Simulation summary

[r2SCAN, of the electrons alone, at long wavelengths] K3Nb3O6(BO3)2 (P31m): optical refractive index = 2.019, Δn = 0.023
[HSE] LiMgSiPN4 (I-4): calculated electronic band gap = 4.96 eV
[r2SCAN+rVV10] Li2RbBr3 (No. 71): mean atomic volume = 26.9 A^3/atom
[r²SCAN] Ag3Sn (Pmm2): mean atomic volume = 19.1 A^3/atom [experiment: Ag3Sn (Pmmn): volume 18.49 Å³/atom (diffraction)]
[r²SCAN] sulvanite (VCu3S4): electronic contribution to the dielectric constant = 7.00
[DD-r2SCANH with spin-orbit coupling] LiSbS2 (No. 43): calculated electronic band gap = 0.72 eV
[GGA-PBE] InYCaTe3 (No. 44): magnetic moment = 0.00 μB per atom
[r2SCAN+rVV10] C2H2I2 (No. 14): magnetic moment = 0.00 μB per atom
[HSE06+D3] InSeCl (Cm): formation enthalpy = -0.94 eV/atom
[GGA-PBEsol] InCd2Lu (No. 123): mean atomic volume = 22.1 A^3/atom
[r2SCAN+rVV10] ScGaN2 (P3m1): formation enthalpy = -1.29 eV/atom
[GW (G0W0 from r2SCAN)] CsV3O12Se2 (No. 173): calculated electronic band gap = 4.42 eV
[r²SCAN] InTe (No. 12): mean atomic volume = 38.9 A^3/atom [experiment: InTe (Fm-3m): volume 29.22 Å³/atom (diffraction)]
[HSE] BeB2CN4 (No. 8): calculated electronic band gap = 4.48 eV
[r2SCAN+rVV10] BaOHCl (No. 186) (remark: without LO-TO splitting): highest phonon wavenumber at q = 0 (without LO–TO splitting) = 3757 cm⁻¹
[r2SCAN+rVV10] Pb3Sb2Te2S4 (R-3m) (remark: without LO-TO splitting): highest phonon wavenumber at q = 0 (without LO–TO splitting) = 241 cm⁻¹